First-principles data

Compound & Symmetry & Case & Method & Remark & Result & expt. \\
\hline
TiSn2S4Se2 & Cm & Cl incorporated on the Se sublattice (next to 1 Sn and 2 Ti), 25% Cl & vdW-DF & - & computed max. energy gap near EF 0.236 eV; computed E_gap (HOMO-LUMO) 0.000 eV & - \\
ScInN2 (scandium indium nitride) & R-3m & Ti incorporated on the In sublattice, under +1.6% of biaxial strain in the (0001) plane ({111} on the underlying cubic axes), 7.69% Ti & HSE06 & doubtful & computed max. energy gap near EF 1.271 eV & - \\
MgZnO2 (magnesium zinc oxide) & R-3m & neutral H interstitial defect, 28-atom cell & PBE+D3(BJ) & - & computed max. energy gap near EF 2.430 eV; computed E_gap (HOMO-LUMO) 0.000 eV & Mg0.5Zn0.5O (alloy): band gap = 4.5 eV (film, metastable solid solution) \\
BiNbO4 & Pnna & Sb substituting for Bi, 1 in 8 & HSE06@PBE & - & computed max. energy gap near EF 4.330 eV; computed E_gap (HOMO-LUMO) 4.330 eV & BiNbO4 (Pnna): optical gap = 3.08 eV (at an unstated temperature, by diffuse reflectance, on a polycrystal) \\
MgZn3O4 (magnesium zinc oxide) & Pm-3m & neutral O vacancy defect (next to 2 Mg and 4 Zn), 32-atom cell & PBEsol & - & computed max. energy gap near EF 1.425 eV; computed E_gap (HOMO-LUMO) 1.425 eV & MgZn3O4 (alloy, P63mc): band gap = 3.83 eV (film, optical absorption) \\
InGa3Al2N6 & P3m1 & Sn substituting for Al (site 2 of 2), 1 in 6 & PBEsol & - & computed max. energy gap near EF 0.862 eV; computed E_gap (HOMO-LUMO) 0.000 eV & - \\
AlCu2GaO4 (aluminum copper gallium oxide) & P-3m1 & neutral Ga vacancy defect, 32-atom cell & HSE03 & - & computed max. energy gap near EF 1.680 eV; computed E_gap (HOMO-LUMO) 0.000 eV; net spin magnetization integrated over the cell 3 Bohr magnetons; maximum local spin moment 0.250 Bohr magnetons & undoped CuAl0.5Ga0.5O2 (alloy, R-3m): band gap = 2.84 eV (optical absorption) \\
Ga2AlN3 (gallium aluminum nitride) & Imm2 & Ti incorporated on the Ga sublattice, 1 in 10 & optB88-vdW & - & computed max. energy gap near EF 2.778 eV; computed E_gap (HOMO-LUMO) 0.000 eV & Ga2AlN3 (alloy, P63mc): band gap = 4.09 eV (film, photoluminescence peak) \\
SnGe2Si3N8 & Pm & Bi incorporated on the Ge sublattice (site 1 of 2), 1 in 4 & HSEsol & - & computed max. energy gap near EF 1.145 eV; computed E_gap (HOMO-LUMO) 0.000 eV & - \\
GaAl5P6 (gallium aluminum phosphide) & Pm & - & AM05 & - & computed max. energy gap near EF 1.493 eV; computed E_gap (HOMO-LUMO) 1.493 eV & - \\
Ge3SiO8 & Immm & neutral O vacancy defect (site 1 of 3), 36-atom cell & PBE0@PBE & - & computed max. energy gap near EF 3.078 eV; computed E_gap (HOMO-LUMO) 3.078 eV & - \\
WSeTe & P-3m1 & neutral Se vacancy, 24-atom cell & LDA & - & computed max. energy gap near EF 0.371 eV; computed E_gap (HOMO-LUMO) 0.371 eV & - \\
Mg2SSe & I-4m2 & P incorporated on the S sublattice, 1 in 8 & PBE0 & - & computed max. energy gap near EF 2.361 eV; computed E_gap (HOMO-LUMO) 0.000 eV; net spin magnetization integrated over the cell 1 Bohr magnetons; maximum local spin moment 0.324 Bohr magnetons & - \\
γ-gallium(II) selenide & R3m & under +2% of biaxial strain in the (0001) plane & HSE06@PBE & - & computed max. energy gap near EF 0.943 eV; computed E_gap (HOMO-LUMO) 0.943 eV & unstrained GaSe (R3m): band gap = 2.0 eV \\
GeSiO4 & P21 & - & PBE+D3(BJ) & - & computed max. energy gap near EF 4.162 eV; computed E_gap (HOMO-LUMO) 4.162 eV & - \\
Hf2GeSiO8 & I-4 & - & HSE06@PBE & - & computed max. energy gap near EF 6.376 eV; computed E_gap (HOMO-LUMO) 6.376 eV & - \\
Ca4P2O & Fmmm & N substituting for O, under +1.5% of biaxial strain in the (110) plane (on the ordered crystal's own axes), 1 in 5 & PBE & - & computed max. energy gap near EF 1.279 eV; computed E_gap (HOMO-LUMO) 0.000 eV & - \\
silicon diphosphide & Pbam & - & PBE+D3(BJ) & - & computed max. energy gap near EF 0.645 eV; computed E_gap (HOMO-LUMO) 0.645 eV & optical gap = 1.89 eV (300 K, optical absorption) \\
Al7P2As5 & R3m & neutral Al vacancy defect (site 4 of 7), 56-atom cell & r2SCAN & doubtful: the moment doesn't fit the electron count, so bands are partly filled on this k-mesh & computed max. energy gap near EF 1.008 eV; computed E_gap (HOMO-LUMO) 0.000 eV & - \\
Zr2GeSiO8 & Cmm2 & - & PBE0 & - & computed max. energy gap near EF 4.955 eV; computed E_gap (HOMO-LUMO) 4.955 eV & - \\
cinnabar CdTe & P3121 & - & PBE0 & - & computed max. energy gap near EF 1.617 eV; computed E_gap (HOMO-LUMO) 1.617 eV & CdTe (F-43m): band gap = 1.4 eV (p-type electrode) \\
K5Cl3Br2 & C2/m & neutral Br-on-Cl antisite (site 2 of 2), 30-atom cell & HSE06@PBE & - & computed max. energy gap near EF 5.674 eV; computed E_gap (HOMO-LUMO) 5.674 eV & - \\
Zn3SSeTe & P3m1 & neutral Zn vacancy (next to 1 S and 3 Te), 24-atom cell & RPBE & - & computed max. energy gap near EF 0.695 eV; computed E_gap (HOMO-LUMO) 0.000 eV & - \\
MgTe & Cmc21 & neutral Te interstitial, under +1.5% of biaxial strain in the (10-10) plane, 32-atom cell & HSE06@PBE & - & computed max. energy gap near EF 2.527 eV; computed E_gap (HOMO-LUMO) 2.527 eV & undoped MgTe (phase not stated): band gap = 3.49 eV \\
TiGeO4 & Cmmm & neutral O vacancy defect (next to 2 Ge and 1 Ti), 24-atom cell & LDA & - & computed max. energy gap near EF 0.378 eV; computed E_gap (HOMO-LUMO) 0.378 eV & - \\
AuBr & P42/ncm & Zn substituting for Au, under -1.6% of biaxial strain in the (001) plane, 1 in 16 & PBE+D3(BJ) & doubtful: the moment doesn't fit the electron count, so bands are partly filled on this k-mesh & computed max. energy gap near EF 0.673 eV; computed E_gap (HOMO-LUMO) 0.000 eV & - \\
GeSi3O8 & C2 & - & PBE & - & computed max. energy gap near EF 4.841 eV; computed E_gap (HOMO-LUMO) 4.841 eV & - \\
GaSBr & Pmmn & Te incorporated on the Br sublattice, 1 in 8 & HSE06@PBE & doubtful & computed max. energy gap near EF 1.083 eV & - \\
HfS2 & - & neutral Hf vacancy in a sheet, 36-atom cell & PBE & - & computed max. energy gap near EF 1.353 eV; computed E_gap (HOMO-LUMO) 1.353 eV & - \\
MgCd3Zn2O6 (magnesium cadmium zinc oxide) & P3m1 & neutral O vacancy defect (site 4 of 6), 36-atom cell & HSEsol & - & computed max. energy gap near EF 0.596 eV; computed E_gap (HOMO-LUMO) 0.596 eV & - \\
MgCdZn4O6 & P3m1 & neutral Zn vacancy (site 1 of 4), 36-atom cell & r²SCAN0 & doubtful: the moment doesn't fit the electron count, so bands are partly filled on this k-mesh & computed max. energy gap near EF 1.105 eV; computed E_gap (HOMO-LUMO) 0.000 eV; net spin magnetization integrated over the cell 1 Bohr magnetons; maximum local spin moment 0.374 Bohr magnetons & - \\
zinc blende beryllium sulphide & - & As incorporated on the S sublattice, 6.25% As & PBE & - & computed max. energy gap near EF 2.451 eV; computed E_gap (HOMO-LUMO) 0.000 eV & undoped BeS (F-43m): band gap = 5.5 eV \\